DFT results

| compound | space group | system | method | remark | highest Γ-point phonon frequency [1/cm] | expt. |
|---|---|---|---|---|---|---|
| Cs1 S2 V1 | #15 | -3% strain along the [010] axis, no transverse cell relaxation | DFT-PBEsol | without LO-TO splitting | 472 | - |
| Al1 Zn3 | #12 | (010)-plane biaxial strain: +2%, cell clamped out of plane | SevenNet-0 (machine-learned potential) | without LO-TO splitting | 170 | - |
| Cd1 S2 Te2 Zn3 | #160 | - | DFT-r2SCAN | without LO-TO splitting | 327 | - |
| chalcopyrite MgSiP2 | - | applied [100]–[001] shear of +2.25% | DFT-PBEsol | without LO-TO splitting | 482 | - |
| BiSbTe2Br2 | Pm | - | rVV10 | without LO-TO splitting | 167 | - |
| Ga7As6Bi | I-4m2 | - | DFT-r2SCAN | without LO-TO splitting | 275 | - |
| P1 Ta1 | #109 | under uniaxial strain of -1.2% in the [001] direction | vdW-DF2 | without LO-TO splitting | 385 | unstrained P1 Ta1 (non-centrosymmetric body-centred tetragonal (NbAs type), I41md): highest zone-centre phonon 410.9 cm⁻¹ (single crystal, 300 K, polarized micro-Raman) |
| anti-ThCr2Si2-type La2BiO2 | - | -1.6% isotropic strain within the (001) plane | DFT-PBEsol | without LO-TO splitting | 454 | - |
| CaAuAg | Imma | - | DFT-PBEsol | without LO-TO splitting | 205 | - |
| ordered GaP0.6Sb0.4 | #160 | under uniaxial strain of -0.8% in the [11-20] direction | DFT-r2SCAN | without LO-TO splitting | 366 | - |
| Bi1 Br6 Cs1 In2 | #146 | - | DFT-r2SCAN | without LO-TO splitting | 147 | - |
| In2Ga2AsSb3 | Pmm2 | +2% biaxial strain in the (100) plane, other dimensions held | SG4 | without LO-TO splitting | 213 | - |